Simulation summary

PBEsol run on BaBi₂S₆ (#162) finished: shear modulus (Hill average) = 7.03 GPa, Young's modulus (Hill average) = 19.74 GPa, elastic constant C11 = 59.88 GPa, elastic constant C12 = 45.67 GPa, elastic constant C13 = 24.39 GPa, elastic constant C33 = 32.74 GPa
WC run on ordered Sn₀.₇₅Ge₀.₂₅Te (#65) (remark: doubtful: it includes the strain energy of another functional's geometry) finished: energy relative to the P2/c order = -0.917 meV/atom
r2SCAN run on MnNi5 (P-62m) finished: elastic constant C13 = 112.0 GPa, elastic constant C33 = 374.4 GPa, elastic constant C44 = 68.25 GPa, largest spin moment on one atom = 3.601 μB, Poisson's ratio (Hill average) = 0.319, longitudinal speed of sound in a polycrystal = 5.824 km/s
PBEsol run on Ba₂MgAgAl₄ (#12), under uniaxial strain of +1.6% in the [010] direction finished: calculated band gap = 0.00 eV
rVV10 run on C18H10Cl2N2O4 (P21/c), at 4.5 GPa (remark: without LO-TO splitting) finished: top optical phonon = 3214 cm⁻¹
PBEsol run on NbPtAg₃Pd (#6), Amm2 configuration finished: density of states within about 0.4 eV of the Fermi level = 0.563 states/eV per atom, energy relative to the Pm order = -5.217 meV/atom
HSE06+BSE run on ordered MgZr₀.₅Ti₀.₅O₃ (#146) finished: binding energy of the lowest direct exciton = 1.069 eV, energy of the lowest bright exciton = 4.442 eV, onset of strong absorption (10 per μm) = 4.467 eV, reflectance at 589 nm = 14.21 %, refractive index at 589 nm = 2.210
PBEsol run on Cr6IrRh (Pm-3), +2% biaxial strain in the (001) plane finished: density of states within about 0.2 eV of the Fermi level = 1.572 states/eV per atom, energy relative to the unstrained cell = 14.85 meV/atom, mean in-plane stress, positive in tension = 9.698 GPa
r2SCAN run on Sr₂FeCuO₄ (#12), pressurized to 4.5 GPa finished: net moment = 0.00 μB per atom
PBEsol run on ordered Cd₀.₂Hg₀.₆Mg₀.₂Se (#44) finished: volume = 28.3 Å³ per atom
r²SCAN+rVV10 run on Ti4Se3Te5 (Cm), on the lattice of Mo4Se3Te5 finished: density of states within about 0.4 eV of the Fermi level = 0.546 states/eV per atom
r2SCAN run on Rb₂SrSn₂Te₄ (#12) finished: hole mass (harmonic mean over directions) = 0.650 m_e
BLYP run on Ag8Al3Ga3 (Pm), Pm order with 67% unlike pairs finished: density of states within about 0.4 eV of the Fermi level = 0.286 states/eV per atom
PBEsol run on MgNa₂SnTe₄ (#82) finished: static permittivity = 10.1
BEEF-vdW run on scheelite-type calcium molybdate finished: mean electron mass = 2.60 electron masses
PET-OMAD-S (machine-learned potential) run on Sr₂Zn₃Al (#187) finished: bulk modulus = 36 GPa
PBE0 run on KNi₂IO₆ (#146) (remark: not the ground state) finished: volume = 12.1 Å³ per atom
PET-OMAD-S (machine-learned potential) run on Ag₇Al (#139) finished: volume = 16.4 Å³ per atom
SOGGA run on ordered Ta₁.₅Nb₀.₅WAg (#25), pressurized to 3 GPa finished: density of states within about 0.2 eV of the Fermi level = 0.817 states/eV per atom
TPSS run on ScCo₃B₂ (#191), [11-20], [0001] shear strain component = +2.25% finished: density of states within about 0.2 eV of the Fermi level = 0.515 states/eV per atom
r2SCAN run on Ru3ZnSi2 (P4/mmm), at 12 GPa finished: lattice constant a = 2.878 Å, lattice constant c = 8.821 Å, density = 9.654 g/cm³, mean distance to the nearest neighbour = 2.466 Å, shortest distance from Zn to its first shell of neighbours = 2.596 Å, longest distance from Zn to its first shell of neighbours = 2.922 Å
PBEsol+DMFT run on Fe₆IrPtAl₈ (#139) finished: calculated band gap = 0.00 eV
HSE06 run on CsKTeF₆ (#149), [0001], [11-20] shear strain component = +1.2% finished: calculated smallest direct gap = 5.414 eV, median energy of the optical transitions = 11.98 eV, energy relative to the unstrained cell = -0.001 meV/atom, shear stress = 0.050 GPa
B3LYP run on β-gallium selenide (#194), under uniaxial strain of -1% in the [0001] direction finished: calculated smallest direct gap = 2.128 eV, median energy of the optical transitions = 5.927 eV [measured: unstrained GaSe (P63/mmc): smallest direct gap 1.97 eV (powder, diffuse reflectance)]
MACE-MPA-0 (machine-learned potential) run on FeCo₃Ni₃ (#176) finished: energy of formation = -0.02 eV per atom
PBEsol run on Sr₃Al₃Si₂SbO₁₄ (#150), +1.5% (0001) biaxial strain finished: energy relative to the unstrained cell = 2.707 meV/atom, mean in-plane stress, positive in tension = 2.467 GPa
optB86b-vdW run on PbCdSTe (#160) (remark: doubtful: the gap is so narrow that the bands may be crossed or inverted) finished: calculated smallest direct gap = 0.540 eV
r²SCAN+rVV10 run on W₂CrTe₄Se₂ (#156) finished: energy of formation = -0.20 eV per atom
HSE06 run on In3GaN3Sb (P3m1), on the lattice of In3AlN3Sb finished: calculated band gap = 0.00 eV
SevenNet-l3i5 (machine-learned potential) run on HgGeTeO6 (P312) finished: lowest optical phonon at the zone centre (negative if imaginary) = 79.56 cm⁻¹
vdW-DF2 run on Mo₃VS₈ (#187), -1.5% (0001) biaxial strain finished: volume = 19.7 Å³ per atom
HLE17 run on C6H8As2 (P21/c), at 8 GPa finished: hole mass (harmonic mean over directions) = 0.372 m_e